{"compound": "CdMgTe2", "space_group": "I-42d", "method": "HSE06@PBE", "computed band-gap energy [eV]": 2.34}
{"compound": "YLuO3", "space_group": "P3m1", "system": "+2% biaxial strain in the (11-20) plane, other dimensions held", "method": "AM05", "computed band-gap energy [eV]": 3.87}
{"compound": "NiIBr", "system": "freestanding sheet", "method": "PBEsol+U", "computed band-gap energy [eV]": 0.93}
{"compound": "gamma-GaSe", "space_group": "R3m", "system": "-1.2% biaxial strain in the (0001) plane", "method": "DFT (LDA)", "computed band-gap energy [eV]": 0.96, "measured": "unstrained GaSe (R3m): band gap 2.01 eV (295 K, photoluminescence peak)"}